First-principles data

Formula & Space group & System & Theory & Remark & Theoretical band gap [eV] & experiment \\
\hline
monoclinic ZnSiAsP & Cc & - & HSE06 hybrid DFT & - & 1.81 & - \\
Rb2CO3 & Pnma & - & r2SCAN meta-GGA & - & 4.40 & - \\
monoclinic YLiI$_{4}$ & P2/m & - & HSE06 hybrid DFT & - & 3.20 & - \\
monoclinic ordered AgInTe$_{0.5}$S$_{1.5}$ & C2 & - & HSE06 hybrid DFT & - & 1.31 & - \\
triclinic SnZn$_{7}$Sr$_{16}$P$_{16}$ & P1 & start: r²SCAN & GW (G₀W₀@r2SCAN) & - & 1.10 & - \\
Ag3PTe4 & Pmn21 & start: HSE06 & G₀W₀@HSE06 with spin-orbit coupling & - & 0.72 & - \\
rhombohedral Tl$_{2}$GeTeO$_{6}$ & R3 & - & HSE06 hybrid DFT & - & 3.19 & - \\
rhombohedral β-CuSCN & - & - & HSE06 hybrid DFT & - & 3.42 & band gap = 3.6 eV (beta, hexagonal (rhombohedral), powder, UV-visible absorption) \\
tetragonal MnCs$_{2}$Cl$_{4}$F$_{2}$ & I4/mmm & - & r2SCAN+U+rVV10 & - & 1.25 & - \\
monoclinic ZnNaPO$_{4}$ & P2$_{1}$/c & - & HSE06 hybrid DFT & - & 5.93 & - \\
Cu2MgSiTeSe3 & Cm & - & HSE06 hybrid DFT & - & 1.79 & - \\
CsCl-type AuY & - & - & r2SCAN meta-GGA & - & 0.00 & - \\
orthorhombic CdGeAsP & I2$_{1}$2$_{1}$2$_{1}$ & - & HSE06 hybrid DFT & - & 1.13 & - \\
monoclinic PtY$_{2}$Ge & P2$_{1}$/m & - & DFT (PBEsol) & - & 0.00 & - \\
triclinic Mo$_{6}$YGd$_{3}$O$_{24}$ & P1 & - & HSE06 hybrid DFT & - & 4.68 & - \\
tetragonal ZnLa$_{2}$BaS$_{5}$ & I4/mcm & - & HSE06 hybrid DFT & - & 2.29 & - \\
orthorhombic PtCuAsSe$_{2}$ & Cmc2$_{1}$ & - & r2SCAN meta-GGA & - & 0.00 & - \\
monoclinic Ca$_{2}$O$_{2}$F$_{2}$ & C2/m & - & HSE06 hybrid DFT & - & 5.81 & - \\
cubic KSbO$_{3}$ & Fd$\bar{3}$m & - & HSE06 hybrid DFT & - & 3.25 & - \\
monoclinic VNiO$_{4}$ & C2/m & - & r2SCANh & - & 0.70 & - \\
monoclinic Ga$_{4}$Zn$_{7}$Er$_{3}$ & C2/m & - & r2SCAN meta-GGA & 4f levels left out & 0.00 & - \\
triclinic VCd$_{7}$Hg$_{8}$Te$_{8}$S$_{8}$ & P1 & - & HSE06 hybrid DFT & - & 0.32 & - \\
CaC2-type BaC$_{2}$ & - & - & r2SCAN meta-GGA & - & 1.94 & - \\
cubic PbAuEr & F$\bar{4}$3m & - & r2SCAN meta-GGA & 4f levels left out & 0.00 & - \\